Computed values

Formula & Space group & System & lab value & Method & Remark & Magnetic moment per atom [Bohr magnetons per atom] \\
\hline
hexagonal MnNiSi & - & - & MnNiSi (Pnma): net moment 0.873 μB/atom & HSE06 hybrid DFT & - & 1.3 \\
YMn₂Co₂ & I4/mmm, #139 & -0.5% isotropic strain within the (110) plane & - & r2SCAN meta-GGA & doubtful & 0.0 \\
Hf₂MnSe₃S₃ & Cm, #8 & - & - & HSE06 hybrid DFT & - & 0.3 \\
Mn₂FePd₉ & P-3m1, #164 & constrained to the Mn₂FeNi₉ lattice & - & r2SCAN meta-GGA & - & 1.1 \\
CrTi2ZrN4 & R3m & - & - & r2SCAN meta-GGA & - & 0.3 \\
MoVTe₄ & P-3m1, #164 & - & - & r2SCAN+rVV10 & - & 0.2 \\
MnRh₃Ga₂ & P-3m1, #164 & 90-degree spiral spin configuration & - & rev-vdW-DF2 & - & 0.0 \\
Hf₂VS₆ & R-3, #148 & +1.5% isotropic strain within the (0001) plane & - & r2SCAN+D3(BJ) & - & 0.1 \\
Co₄Cu₅ & I4/mmm, #139 & - & - & DFT (PBEsol) & - & 0.7 \\
FeSnPb2O6 & R-3 & R-3 order with 0% unlike pairs & - & HSE06 hybrid DFT & - & 0.4 \\
Hf₃Cr₂In₃ & Immm, #71 & - & - & DFT (PBEsol) & not the ground state & 0.5 \\
Ba₂GdSbO₆ & P4/mmm, #123 & ordering with P4/mmm symmetry, 67% of pairs unlike & - & DFT (PBEsol) & - & 0.7 \\
C₂CuN₂Se₂ & C2/m, #12 & - & - & r2SCAN+D3(BJ) & - & 0.1 \\
RuCo₂Ir₂ZnGa₂ & P4mm, #99 & - & - & rVV10 & - & 0.5 \\
MnAu₉Ni₂ & P4/mmm, #123 & - & - & r2SCAN meta-GGA & - & 0.4 \\
Ti₂Cu₃ & P4/nmm, #129 & (001) plane strained biaxially by +3.6%, remaining dimensions unchanged & - & HLE17 & - & 0.2 \\
ScTi2NiO6 & R3 & - & - & WC & - & 0.1 \\
Ba₃Mn₂FeO₉ & P3m1, #156 & (0001) plane strained biaxially by +1.5%, remaining dimensions unchanged & - & BEEF-vdW & - & 0.3 \\
MnTeS₂ & R-3m, #166 & +2% isotropic strain within the (0001) plane & - & r2SCAN meta-GGA & - & 1.1 \\
MnFe₅PtCo & Amm2, #38 & - & - & TASK & - & 2.5 \\
CrNi₆Sn & P4/mmm, #123 & uniaxially strained by +2% along [001], zero transverse strain & - & DFT-LDA & - & 0.2 \\
PuO₂ (plutonia) & I4₁/amd, #141 & - & - & DFT (PBEsol) & - & 1.3 \\
NiVO₄ & Imma, #74 & (001) plane strained biaxially by +2.4%, remaining dimensions unchanged & - & HSE06 hybrid DFT & - & 0.2 \\
inverse spinel nickel gallium oxide & Imma, #74 & - & - & LDA+U & - & 0.3 \\